First-principles data

PET-MAD-S 1.6 (machine-learned potential) gives tetragonal YHfAs in P4/nmm a volume of 22 Å³/atom.
DFT-r2SCAN gives orthorhombic NbMo3 in Immm (at a pressure of 8 GPa) a volume of 16 Å³/atom.
DFT-r2SCAN gives tetragonal CaIrSn in P4/nmm ((001) in-plane biaxial strain of +1.5%) a volume of 24 Å³/atom.
vdW-DF-cx predicts that solid hydrogen peroxide (HO) in P41212 (at 8 GPa) has a volume of 6 Å³/atom. Experiment gives HO (P41212) at ambient pressure a volume of 8.24 Å³/atom (diffraction).
DFT-r2SCAN predicts that Hf6Ag5Au in Cmm2 has a volume of 19 Å³/atom.
DFT-HSE06 gives orthorhombic TaNbWC3 in Fmm2 a volume of 11 Å³/atom.
GFN1-xTB (tight binding) gives monoclinic Mo3S3Se2Te in Cm (remark: doubtful: it relaxed to a cell whose proportions differ from the given one's by over 8%) a volume of 19 Å³/atom.
DFT-r2SCAN predicts that orthorhombic BaSbAs in Cmmm (at a pressure of 4.5 GPa) has a volume of 30 Å³/atom.
r2SCAN+rVV10 gives tetragonal GeS2 in P4_2/nmc a volume of 22 Å³/atom. When GeS2 (I-42d) is measured, the volume is 22.88 Å³/atom (diffraction).
DFT-PBEsol gives tetragonal BaMg2Sb2 in I4/mmm a volume of 30 Å³/atom. When BaMg2Sb2 (P-3m1) is measured, the volume is 31.92 Å³/atom (diffraction).
PET-OMat-S+D3(BJ) (machine-learned potential) predicts that trigonal Ba3In2WO9 in P-3m1 has a volume of 15 Å³/atom.
DFT-r2SCAN predicts that tetragonal Ba2ZnAgN in P4/mmm has a volume of 26 Å³/atom.
DFT-PBEsol predicts that trigonal CsPbO6I in P312 (at a pressure of 20 GPa) has a volume of 14 Å³/atom.
r2SCAN+D3(BJ) gives rhombohedral AlGeSe in R-3m a volume of 24 Å³/atom.
DFT (LDA) predicts that rhombohedral CsNa2As in R-3m has a volume of 30 Å³/atom.
DFT-PBEsol gives tetragonal PTe in I4/mmm a volume of 25 Å³/atom.